Calculated properties

Au3Pb2 (Fdd2); r²SCAN+rVV10; enthalpy of formation: -0.05 eV per atom
ZnGa₅O₈ (zinc gallium oxide) (F4̄3m, #216); r2SCAN; enthalpy of formation: -1.90 eV per atom
CsCl-type YCu; r2SCAN; enthalpy of formation: -0.22 eV per atom; vs measured: formation enthalpy = -39 kJ/mol
Hf₃ZnO (hafnium zinc oxide) (Cmcm, #63); r²SCAN+rVV10; enthalpy of formation: -1.26 eV per atom
Cu₂CdSnSe₃S (Cm, #8); r2SCAN; enthalpy of formation: -0.47 eV per atom
Fe₃Al₂B₂ (iron aluminum boride) (Cmmm, #65), spin-paired calculation; r2SCAN; enthalpy of formation: -0.17 eV per atom
Cu₂₇Se₂₀ (copper selenide) (R3m, #160); r²SCAN+rVV10; enthalpy of formation: -0.13 eV per atom
antiperovskite Mg₃AsN; r²SCAN+rVV10; enthalpy of formation: -0.92 eV per atom